Simulation summary

cubic SrTiO3 (space group No. 221), +1.2% uniaxial strain along [110] by PBE -> electron band mass 0.59 m_e; vs experiment: SrTiO3 (Pm-3m): electron mass = 1.5 mₑ (a cyclotron mass, at a low temperature, by quantum oscillations, on electron-doped single crystals)